{"formula": "tetragonal KBa2SbO", "sg": "P4/mmm", "xc": "PBEsol", "enthalpy of formation [eV atom⁻¹]": -1.53}
{"formula": "delafossite silver aluminate", "sg": "R-3m", "case": "+1% (0001) biaxial strain", "xc": "r2SCAN", "strain energy per atom [meV per atom]": 2.413, "⟨σ∥⟩ (tension positive) [GPa]": 3.751}
{"formula": "monoclinic NiCo5", "sg": "P2/m", "xc": "PET-OMat-S (machine-learned potential)", "enthalpy of formation [eV atom⁻¹]": 0.01}
{"formula": "hydrogen bromide phase III", "sg": "Cmc2_1", "xc": "rVV10", "volume per atom [Å³ per atom]": 21.4, "measured": "volume 23.36 Å³/atom (diffraction)"}
{"formula": "rhombohedral bismuth oxyfluoride", "sg": "R-3m", "xc": "MACE-MPA-0+D3(BJ) (machine-learned potential)", "volume per atom [Å³ per atom]": 15.7, "measured": "BiOF (P4/nmm): volume 14.57 Å³/atom (diffraction)"}
{"formula": "MgTlBiCl6", "sg": "P312", "case": "-2.4% biaxial strain in the (11-20) plane", "xc": "PBEsol", "strain energy per atom [meV per atom]": 2.175, "⟨σ∥⟩ (tension positive) [GPa]": -0.473}
{"formula": "orthorhombic aluminum phosphate", "sg": "Cmmm", "xc": "PBEsol", "volume per atom [Å³ per atom]": 8.1, "measured": "AlPO4 (P3221): volume 12.88 Å³/atom (298 K, diffraction)"}
{"formula": "tetragonal ordered Sn0.5Ge0.5O2", "sg": "I-4m2", "xc": "rigid-ion Morse (force field)", "volume per atom [Å³ per atom]": 11.7}
{"formula": "orthorhombic PtPO2F6", "sg": "Cmmm", "xc": "rVV10", "enthalpy of formation [eV atom⁻¹]": -1.35}
{"formula": "orthorhombic palladium monotelluride", "sg": "Cmcm", "xc": "r2SCAN+SOC", "volume per atom [Å³ per atom]": 23.2, "measured": "PdTe (P63/mmc): volume 21.17 Å³/atom (diffraction)"}
{"formula": "rhombohedral Cd3SnS3Te", "sg": "R3m", "xc": "PBEsol", "frequency of the lowest Γ-point optical mode (negative values denote imaginary frequencies) [cm-1]": 45.68}
{"formula": "In5N4As", "sg": "Imm2", "xc": "HSE06", "volume per atom [Å³ per atom]": 17.5}
{"formula": "cubic VFe3", "sg": "Pm-3m", "xc": "SCAN", "remark": "doubtful", "volume per atom [Å³ per atom]": 11.8}
{"formula": "tetragonal CGe13", "sg": "I-4m2", "xc": "r2SCAN", "mass per unit volume [g/cm^3]": 5.372, "mean nearest-neighbour (NN) spacing [Å]": 2.380, "length of lattice vector a [Å]": 3.905, "lattice parameter c [Å]": 38.77, "mean distance d_avg of the 4 nearest atoms from the C site [Å]": 2.208}
{"formula": "rhombohedral B2NP", "sg": "R3m", "case": "+0.75% (0001) biaxial strain", "xc": "HISS", "volume per atom [Å³ per atom]": 8.7}
{"formula": "cubic YCrF6", "sg": "Fm-3m", "xc": "r2SCAN", "remark": "doubtful", "electron effective mass m* [m₀]": 1.53}
{"formula": "Ir", "sg": "R-3m", "xc": "rev-vdW-DF2", "volume per atom [Å³ per atom]": 14.3, "measured": "Ir (Fm-3m): volume 14.15 Å³/atom (diffraction)"}
{"formula": "orthorhombic YRh2B2", "sg": "Fddd", "xc": "HSE06", "calculated E_gap [eV]": 0.00}
{"formula": "trigonal TiTaGaC", "sg": "P-3m1", "case": "+3% (0001) biaxial strain", "xc": "PBEsol", "frequency of the lowest Γ-point optical mode (negative values denote imaginary frequencies) [cm-1]": 77.52}
{"formula": "tetragonal VPd2Cu", "sg": "P4/mmm", "xc": "MS1", "enthalpy of formation [eV atom⁻¹]": -0.25}
{"formula": "ZrSi5N8", "sg": "F-43m", "xc": "PBE0", "Hill shear modulus [GPa]": 146.2, "E_VRH [GPa]": 375.4, "ω_max(Γ) of the simulation cell [cm-1]": 1096, "formation energy referenced to the Fd-3m phases of Si3N4 and Zr3N4 [meV per atom]": 196.2, "Poisson's ratio νH in the Hill approximation": 0.284, "polycrystalline longitudinal sound velocity [km/s]": 10.40}
{"formula": "cubic WTi", "sg": "Fd-3m", "xc": "r2SCAN", "mass per unit volume [g/cm^3]": 11.99, "mean nearest-neighbour (NN) spacing [Å]": 2.752, "length of lattice vector a [Å]": 6.355, "mean distance d_avg of the 8 nearest atoms from the Ti site [Å]": 2.752}
{"formula": "monoclinic ordered AgBTe0.5SSe0.5", "sg": "C2", "case": "+3.6% (001) biaxial strain", "xc": "PET-OMAD-S (machine-learned potential)", "volume per atom [Å³ per atom]": 18.5}
{"formula": "monoclinic Sc2Sn2O7", "sg": "C2/m", "xc": "r2SCAN", "ω_max(Γ) of the simulation cell [cm-1]": 969.2}